Computed values

| Compound | Symmetry | Case | experiment | Functional | Remark | Result |
|---|---|---|---|---|---|---|
| rhombohedral barium titanate | #160 | (0001) plane strained biaxially by -2% | unstrained BaTiO3 (trigonal perovskite, R3m): static permittivity 500 (173 to 203 K, approximate, below 100 MHz) | DFT-PBE | - | static dielectric constant κ 36 |
| Cs4GaNbCl12 | R-3m | - | - | DFT-PBEsol | - | m_h* (harmonic average over directions) 2.869 m₀ |
| ZrMoS4 | - | atomically thin sheet | - | DFT-PBE | - | computed band gap E_g 0.0 eV |
| NaCuVN2 | P-4m2 | - | - | PET-OMat-S (machine-learned potential) | - | volume per atom 14 Å³/atom |
| ordered Ta0.25Nb0.75P | #25 | (010) plane strained biaxially by +1.2% | - | MACE-MPA-0 (machine-learned potential) | - | volume per atom 16 Å³/atom |
| SbNbAs2F2 | #187 | - | - | DFT (LDA) | - | computed band gap E_g 0.0 eV |
| rock-salt silver bromide | #225 | - | electron mass 0.288 m_e (rocksalt, polaron mass, cyclotron resonance) | optB88-vdW | - | electron effective mass m* 0.20 m₀ |
| MgGeO2 | #99 | - | - | vdW-DF-cx | - | m_h* (harmonic average over directions) 1.109 m₀ |
| HfWTi2O8 | #65 | -2% [100] uniaxial strain | - | DFT-PBEsol | - | electronic DOS in a window of about ±0.4 eV centered on the Fermi energy 0.494 states/eV per atom; spin polarization near E_F 21.45 %; largest local spin magnetic moment μ_spin 0.303 μB |
| Mg3ReH7 | #194 | - | - | DFT-PBE | - | volume per atom 10 Å³/atom |
| CuGeO2 | #36 | (001) plane strained biaxially by -3% | - | DFT-PBE | - | volume per atom 12 Å³/atom |
| MgSiSb2O8 | Amm2 | - | - | DFT-PBEsol | - | volume per atom 13 Å³/atom |
| ordered In0.5GaAl0.5Se3 | #8 | - | - | DFT-PBE | - | volume per atom 26 Å³/atom |
| Sr2SnFeO6 | #225 | - | - | DFT (r2SCAN) | doubtful | mass density 5.967 g/cc; average nearest-neighbor distance ⟨d_NN⟩ 2.109 Å; unit-cell parameter a 7.917 Å; mean Sn-site bond distance (CN = 6) 2.037 Å |
| β-gallium(II) sulfide | #194 | initially P63/mmc | volume 21.57 Å³/atom (diffraction) | PBEsol+D3 | - | volume per atom 21 Å³/atom |
| cubic lanthanum aluminate | - | -3% uniaxial deformation along [001], cell otherwise fixed | - | DFT-PBEsol | - | strain energy per atom 12.17 meV/atom; uniaxial normal stress (compression negative) -12.56 GPa |
| rock-salt LaTe | Fm-3m | - | volume 33.11 Å³/atom (diffraction) | DFT (r2SCAN) | - | volume per atom 34 Å³/atom |
| K2MnCoF6 | #123 | +2.4% [100] uniaxial strain | - | DFT (r2SCAN) | not the ground state | net spin moment 0.8 μB per atom |
| TiNiSi4 | #22 | pressurized to 20 GPa | - | PET-OMat-S (machine-learned potential) | - | volume per atom 12 Å³/atom |
| strontium hydride bromide | #129 | lattice fixed to that of SrHI | - | PBE+D3(BJ) | doubtful | optical birefringence (extraordinary minus ordinary) -0.051 |
| ordered Ga0.5Al0.5Sb | #160 | -0.75% [0001] uniaxial strain | - | SevenNet-l3i5 (machine-learned potential) | - | volume per atom 30 Å³/atom |
| BaGa2H2 | #164 | -3% [0001] uniaxial strain | - | DFT (r2SCAN) | - | softest optical mode frequency at q = 0 (negative if unstable) 105.4 1/cm |
| CaAgPO4 | #63 | - | - | MACE-MPA-0+D3(BJ) (machine-learned potential) | - | bulk modulus 97 GPa |
| LiAg2Ga | #225 | lattice fixed to that of LiAg2Al | - | DFT-PBEsol | - | electronic DOS in a window of about ±0.2 eV centered on the Fermi energy 0.266 states/eV per atom; average v_F 12.33 10⁵ m/s |
| Pt2SnTe6 | #164 | -3% uniaxial deformation along [1-100], cell otherwise fixed | - | PBE+D3(BJ) | - | computed band gap E_g 0.0 eV |
| YScBN3 | #12 | - | - | PET-MAD-S 1.6 (machine-learned potential) | - | softest optical mode frequency at q = 0 (negative if unstable) -833.2 1/cm |
| fcc zinc | - | - | Zn (P63/mmc): volume 15.21 Å³/atom (diffraction) | PET-OMAD-S (machine-learned potential) | - | volume per atom 14 Å³/atom |
| Mo3TaS8 | #187 | - | - | r2SCAN+rVV10 | doubtful | electronic DOS in a window of about ±0.4 eV centered on the Fermi energy 0.167 states/eV per atom |
| CuGaSSe | #9 | (100) plane strained biaxially by +1.2% | - | DFT-PBE | - | unit-cell parameter a 7.826 Å; unit-cell parameter b 7.932 Å; c-axis length 6.803 Å; mass density 4.738 g/cc; average nearest-neighbor distance ⟨d_NN⟩ 2.365 Å; shortest Se–neighbor distance in the first coordination shell 2.461 Å |
| EuNi2As2 | #139 | (001) plane strained biaxially by +1.6% | - | DFT-PBE | - | strain perpendicular to the (001) plane -1.605 % |
| BiRuO3 | R3c | +1% biaxial strain in the (11-20) plane | - | DFT-PBEsol | - | computed band gap E_g 0.0 eV |
| ordered In1.5Ga0.5O3 | #146 | (0001) plane strained biaxially by +1.5% | - | DFT-PBEsol | - | strain perpendicular to the (0001) plane -1.444 % |